Simulation summary

Formula & Space group & System & Functional & Remark & Calculated band gap [eV] & observed \\
\hline
Li$_{3}$PS$_{4}$(100) & I$\bar{4}$2m, tetragonal & 11.2 Å thin film & HSE06@PBE & - & 3.29 & - \\
rutile WO2 & P42/mnm & (100) surface, 9.9 Å film & GGA-PBEsol & - & 0.00 & - \\
rhombohedral BiI3 & R-3 & sheet, 1 layer & HSE06 hybrid DFT & doubtful: the k-points may have missed a band edge, or a crossing of bands & 3.32 & BiI3 (6-layer polytype, R-3): band gap = 2.8 eV (film, 1 layer, scanning tunnelling spectroscopy) \\
Ta$_{2}$C(001) & Fd$\bar{3}$m, cubic & 6.6 Å thin film & GGA-PBE & - & 0.00 & bulk Ta2C (hexagonal L'3 type, P63/mmc): band gap = 0 eV (a metal, no gap) \\